When a neutral Fe-on-Mn antisite in MnFeGa2 [P4/mmm] (32-atom cell, from the pure elements) is calculated with PET-OMat-S (machine-learned potential), the energy of formation is 0.27 eV.

When tetragonal barium chromate (BaCrO4) [I4_1/amd] is calculated with PET-OMat-S (machine-learned potential), the mean atomic volume is 18.4 Å³ per atom. In experiments on BaCrO4 (Pnma), the volume is 15.38 Å³/atom (diffraction).

When the (110) surface of Hf2TaIr [P4/mmm] (4.6 Å film) is calculated with HSEsol, the calculated band gap is 0.00 eV.

When Ni_Ag^{0} (site 2 of 2) in tetragonal Ni-Ag-Al compound NiAg2Al4 [I4mm] (35-atom simulation cell) is calculated with DFT (LDA), the density of states within about 0.4 eV of the Fermi energy is 0.391 states/eV per atom.

We ran WC on Hf_Sc (site 1 of 4) in tetragonal Sc-Zr-In compound Sc9ZrIn2 [P4/mmm] (1 out of 18) and found that its density of states within about 0.4 eV of the Fermi energy is 1.390 states/eV per atom.

We ran DFT-r2SCAN on Pd substituting for Pt (site 1 of 2) in Pt4Au3 [R-3m] (25% Pd) and found that its length of lattice vector a is 2.821 Å, its lattice constant c is 49.26 Å, its mean distance between the dopant and its 12 nearest neighbours is 2.815 Å and its per-atom volume change ΔV/V0 is -0.238 %.

We ran HSE06+D3(BJ) on an ultrathin sheet of monoclinic TaSnPt2Se8 (tantalum tin platinum selenide) [Pm] (N = 2 layers) and found that its density of states within about 0.2 eV of the Fermi energy is 0.236 states/eV per atom.

We ran r2SCAN+rVV10 on substitutional vanadium on the Ge site in thortveitite-type scandium pyrogermanate (1 out of 6) and found that its total spin magnetic moment of the cell is 1 Bohr magnetons and its largest on-site spin moment is 0.772 Bohr magnetons.

When rhombohedral Be-Nb compound Be3Nb [R-3m] is calculated with AM05, the density of states within about 0.4 eV of the Fermi energy is 0.329 states/eV per atom.

We ran r2SCAN+rVV10 on the (100) face of tetragonal Y-Zn-Al compound Y2Zn2Al [P4/mbm] (film thickness 6.9 Å) and found that its E_surf is 1.41 J/m2.

We ran HISS on tetragonal ordered Mg0.75Zn0.25O [P4/nmm] and found that its calculated band gap is 5.56 eV.

We ran DFT-r2SCAN on Cd substituting for Cu in Pt7Cu [Fm-3m] (1 in 4) and found that its density of states within about 0.4 eV of the Fermi energy is 1.075 states/eV per atom.

When trigonal HfNb2Mo3N6 (hafnium niobium molybdenum nitride) [P312] is calculated with DFT-r2SCAN, the length of lattice vector a is 5.039 Å and the lattice constant c is 5.759 Å.

We ran DFT-HSE06 on Ti2NbAl9 [I4/mmm] and found that its density of states within about 0.4 eV of the Fermi energy is 0.270 states/eV per atom.

When a neutral O interstitial in CuMoO4 [Cmcm] (36-atom cell) is calculated with DFT-HSE06 (remark: doubtful), the calculated max. energy gap near EF is 3.370 eV.

We ran DFT-r2SCAN on Vac_Zr^{0} (site 1 of 2) in monoclinic Zr6C5O [C2/m] (vs. pure elements, 36 atoms/cell) and found that its energy of formation is 6.99 eV.

We ran PBEsol+SOC on the (100) face of tetragonal GdScSi (gadolinium scandium silicide) [I4/mmm] (film thickness 8.3 Å) and found that its E_surf is 1.38 J/m2.

We ran DFT-HSE06 on the (11-20) face of rhombohedral Sr-Zn-In compound SrZn2In [R3m] (film thickness 4.4 Å) and found that its E_vac − EF is 3.58 eV.

When hexagonal YGaO3 [P6_3cm] is calculated with DFT-HSE06, the formation energy per atom is -2.91 eV/atom.

We ran DFT-PBEsol on the (110) face of tetragonal Co-Pt-Ni compound Co4Pt5Ni [P4/mmm] (film thickness 5.7 Å) and found that its E_vac − EF is 5.30 eV.

We ran HISS on Ge_P in monoclinic KPO2H2 [C2/c] (1 out of 4) (remark: doubtful: this method may have relaxed the cell to another structure than the given one) and found that its calculated max. energy gap near EF is 3.979 eV, its calculated energy separation between the highest filled and lowest empty states is 3.136 eV and its largest on-site spin moment is 0.466 Bohr magnetons.

When the (11-20) surface of Ta2NbWC4 [R3m] (7.8 Å film) is calculated with DFT-r2SCAN, the E_vac − EF is 4.10 eV.

When hexagonal ZnMoN2 (zinc molybdenum nitride) [P6_3/mmc] is calculated with DFT-r2SCAN, the mean atomic volume is 9.8 Å³ per atom.

When Vac_Nb^{0} in tetragonal Ba2BiNbO6 (barium bismuth niobium oxide) [I4/m] (vs. pure elements, 40 atoms/cell) is calculated with r2SCAN+D3(BJ), the energy of formation is 11.04 eV.